Simulation summary

CuAlSe2 (P42/m) / r²SCAN+D3(BJ) / crystal density 4.151 g/cc / average nearest-neighbour interatomic distance 2.300 Å / cell length a 5.716 Å / c-axis length 6.085 Å / minimum Cu–neighbor distance d_min 2.260 Å; vs expt.: CuAlSe2 (chalcopyrite, I-42d): density 4.7 g/cm³
MgGa2Se4 (R-3m) / r²SCAN+D3(BJ) / crystal density 4.751 g/cc / average nearest-neighbour interatomic distance 2.405 Å / cell length a 3.881 Å / c-axis length 38.55 Å / average distance from the Ga site to its 4 nearest neighbors 2.440 Å; vs expt.: a = 3.95, c = 38.893 Å
Mg4CuGa (I422) / r2SCAN / crystal density 3.372 g/cc / average nearest-neighbour interatomic distance 2.730 Å
Ba2SrWO6 (R-3) / PBEsol / crystal density 6.833 g/cc / average nearest-neighbour interatomic distance 2.127 Å / cell length a 6.108 Å / c-axis length 14.49 Å / average distance from the W site to its 6 nearest neighbors 1.935 Å
Hf3N4 (C2/m) / r2SCAN / crystal density 10.79 g/cc / average nearest-neighbour interatomic distance 2.143 Å / cell length a 10.54 Å / b 3.192 Å / c-axis length 5.615 Å / β (conventional cell) 105.5 °; vs expt.: Hf3N4 (cubic (c-Hf3N4), I-43d): density 13.06 g/cm³
Cs2RbPF6 (Fm-3m) / r2SCAN / crystal density 4.088 g/cc / average nearest-neighbour interatomic distance 2.319 Å / cell length a 9.308 Å / average distance from the P site to its 6 nearest neighbors 1.987 Å
TiNi4Pt (F-43m) / r2SCAN / crystal density 11.10 g/cc / average nearest-neighbour interatomic distance 2.458 Å / cell length a 6.588 Å / average distance from the Ni site to its 6 nearest neighbors 2.329 Å
TiNb3 (P4/nmm) / PBEsol / crystal density 7.857 g/cc / average nearest-neighbour interatomic distance 2.805 Å / cell length a 3.269 Å / c-axis length 12.92 Å / average Nb-site bond length (first coordination sphere) 2.960 Å
Na2Li2BaP2 (R-3m) / r2SCAN / crystal density 2.748 g/cc / average nearest-neighbour interatomic distance 2.815 Å / cell length a 4.527 Å / c-axis length 26.47 Å / average distance from the Ba site to its 14 nearest neighbors 3.470 Å
AgCN (P6mm) / r²SCAN+D3(BJ) / crystal density 4.434 g/cc / average nearest-neighbour interatomic distance 1.440 Å / cell length a 3.342 Å; vs expt.: AgCN (R3m): density 3950 kg/m³ (298 K)
TiAg2Zn (I4/mmm) / r2SCAN / crystal density 8.499 g/cc / average nearest-neighbour interatomic distance 2.753 Å / cell length a 4.497 Å / c-axis length 6.357 Å / average distance from the Ag site to its 12 nearest neighbors 2.895 Å
YLiSe2 (P-3m1) / PBEsol / crystal density 4.694 g/cc / average nearest-neighbour interatomic distance 2.813 Å / cell length a 3.956 Å / c-axis length 6.625 Å / average distance from the Li site to its 6 nearest neighbors 2.806 Å
Sc2S (P63/mmc) / r2SCAN / crystal density 3.217 g/cc / average nearest-neighbour interatomic distance 2.626 Å / cell length a 3.491 Å / c-axis length 11.93 Å / average distance from the S site to its 6 nearest neighbors 2.626 Å
HfAuIn (Cmcm) / r2SCAN / crystal density 12.63 g/cc / average nearest-neighbour interatomic distance 2.906 Å / cell length a 3.426 Å / b 22.14 Å / c-axis length 3.400 Å / minimum Au–neighbor distance d_min 2.855 Å
Sr6S5Te (C2/m) / HSE06 / crystal density 3.868 g/cc / average nearest-neighbour interatomic distance 2.993 Å / cell length a 7.541 Å / b 13.05 Å / c-axis length 7.529 Å / β (conventional cell) 109.5 °
RbCa2BO3Br2 (R32) / r2SCAN / crystal density 2.403 g/cc / average nearest-neighbour interatomic distance 2.118 Å / cell length a 5.236 Å / c-axis length 33.55 Å / average distance from the Ca site to its 3 nearest neighbors 2.220 Å